MACE-MPA-0 (machine-learned potential) gives PbHgSe2 (space group R-3m) (remark: without LO-TO splitting) a highest zone-center phonon frequency of 126 cm⁻¹.
PBEsol gives a free-standing 2D crystal of PtO2 (-0.8% biaxial strain in its plane) (remark: without LO-TO splitting) a highest zone-center phonon frequency of 588 cm⁻¹.
MACE-MPA-0 (machine-learned potential) gives Pb3STe2 (space group I4/mmm) (remark: without LO-TO splitting) a highest zone-center phonon frequency of 187 cm⁻¹.
GFN1-xTB (tight binding) predicts that In4P2AsSb (space group Amm2) (remark: without LO-TO splitting) has a highest zone-center phonon frequency of 322 cm⁻¹.
PBEsol predicts that orthorhombic tridymite (SiO2) (space group C222_1) (+1.5% biaxial strain in the (001) plane) (remark: without LO-TO splitting) has a highest zone-center phonon frequency of 1239 cm⁻¹. Measurements on unstrained SiO2 (P42/mnm) find a highest zone-centre phonon of 966.2 cm⁻¹ (Raman).
PET-OMAD-S (machine-learned potential) gives LuAg2 (space group I4/mmm) (remark: without LO-TO splitting) a highest zone-center phonon frequency of 137 cm⁻¹.
Tersoff (force field) predicts that wurtzite ZnO (space group P6_3mc) (-2.4% biaxial strain in the (0001) plane, other dimensions held) (remark: without LO-TO splitting) has a highest zone-center phonon frequency of 708 cm⁻¹. When unstrained ZnO (P63mc) is measured, the highest zone-centre phonon is 551.7 cm⁻¹ (single crystal, 10 K, inelastic neutron scattering).
PBEsol gives rhombohedral Al4C3 (+1.5% biaxial strain in the (11-20) plane) (remark: without LO-TO splitting) a highest zone-center phonon frequency of 820 cm⁻¹. When unstrained Al4C3 (R-3m) is measured, the highest zone-centre phonon is 864.4 cm⁻¹ (powder, Raman).
LDA predicts that CLYC (Cs2LiYCl6) (at 3 GPa) (remark: without LO-TO splitting) has a highest zone-center phonon frequency of 327 cm⁻¹.
PBEsol predicts that Cd2STe (space group P3m1) (+4.5% biaxial strain in the (0001) plane) (remark: without LO-TO splitting) has a highest zone-center phonon frequency of 251 cm⁻¹.
PBEsol gives CsCl-type YRh (-2.25% uniaxial strain along [001]) (remark: without LO-TO splitting) a highest zone-center phonon frequency of 149 cm⁻¹.
rigid-ion Morse (force field) predicts that MgZnO2 (space group P3m1) (-3% uniaxial strain along [0001]) (remark: without LO-TO splitting) has a highest zone-center phonon frequency of 635 cm⁻¹.
PBEsol+D3 gives In2GaAs3 (space group Imm2) (remark: without LO-TO splitting) a highest zone-center phonon frequency of 257 cm⁻¹.
PBEsol gives WC-type MoN (+1% uniaxial strain along [1-100]) (remark: without LO-TO splitting) a highest zone-center phonon frequency of 503 cm⁻¹.
PBE gives hcp Cu (space group P6_3/mmc) (-1% biaxial strain in the (0001) plane) (remark: without LO-TO splitting) a highest zone-center phonon frequency of 248 cm⁻¹.
revPBE gives ZrO2 (space group P42/nmc) (remark: without LO-TO splitting) a highest zone-center phonon frequency of 612 cm⁻¹. When it is measured, the highest zone-centre phonon is 648 cm⁻¹ (tetragonal, powder, Raman spectroscopy).
PBEsol predicts that Al5BP6 (space group Cm) (remark: without LO-TO splitting) has a highest zone-center phonon frequency of 613 cm⁻¹.
r²SCAN gives Cd4S2SeTe (space group P3m1) (remark: without LO-TO splitting) a highest zone-center phonon frequency of 287 cm⁻¹.
CHGNet 0.3.0 (machine-learned potential) predicts that cubic Li3Bi (space group Fm-3m) (remark: without LO-TO splitting) has a highest zone-center phonon frequency of 272 cm⁻¹.
GFN1-xTB (tight binding) predicts that SiGe (space group P-6m2) (-1% biaxial strain in the (10-10) plane) (remark: without LO-TO splitting) has a highest zone-center phonon frequency of 394 cm⁻¹. When Si0.5Ge0.5 (diamond-type random alloy, Fd-3m) is measured, the highest zone-centre phonon is 490 cm⁻¹ (film, 300 K, Raman scattering).
Stillinger-Weber (force field) gives a sheet of WSSe (-0.75% biaxial strain in its plane) (remark: without LO-TO splitting) a highest zone-center phonon frequency of 482 cm⁻¹.
rev-vdW-DF2 predicts that Pb2OS (space group P-4m2) (remark: without LO-TO splitting) has a highest zone-center phonon frequency of 236 cm⁻¹.
EAM (force field) predicts that W4Mo (space group R-3m) (-1% biaxial strain in the (0001) plane) (remark: without LO-TO splitting) has a highest zone-center phonon frequency of 244 cm⁻¹.
PBEsol gives Na2CoGaO4 (space group C2/m) (+2.4% uniaxial strain along [010], other dimensions held) (remark: without LO-TO splitting) a highest zone-center phonon frequency of 552 cm⁻¹.
MACE-MPA-0 (machine-learned potential) gives Ag6AlAs (space group Pmm2) (remark: without LO-TO splitting) a highest zone-center phonon frequency of 196 cm⁻¹.
PET-MAD-S 1.6 (machine-learned potential) predicts that Ga3PAs2 (space group P3m1) (+1% biaxial strain in the (0001) plane) (remark: without LO-TO splitting) has a highest zone-center phonon frequency of 346 cm⁻¹.
PET-MAD-S 1.6 (machine-learned potential) gives LiPd2Cd (space group Fm-3m) (remark: without LO-TO splitting) a highest zone-center phonon frequency of 328 cm⁻¹.
PBEsol predicts that InAlSb2 (space group R3m) (at 8 GPa) (remark: without LO-TO splitting) has a highest zone-center phonon frequency of 351 cm⁻¹.
PBE predicts that CdPbSSe (space group P3m1) (on the lattice of CdHgSSe) (remark: without LO-TO splitting) has a highest zone-center phonon frequency of 305 cm⁻¹.
PBEsol predicts that matlockite-type PbFBr (remark: without LO-TO splitting) has a highest zone-center phonon frequency of 262 cm⁻¹.
WC gives SrCaPCl (space group Pmmm) (on the lattice of SrCaPBr) (remark: without LO-TO splitting) a highest zone-center phonon frequency of 218 cm⁻¹.
LDA predicts that rock-salt SnSb (space group Fm-3m) (-1% uniaxial strain along [001]) (remark: without LO-TO splitting) has a highest zone-center phonon frequency of 104 cm⁻¹.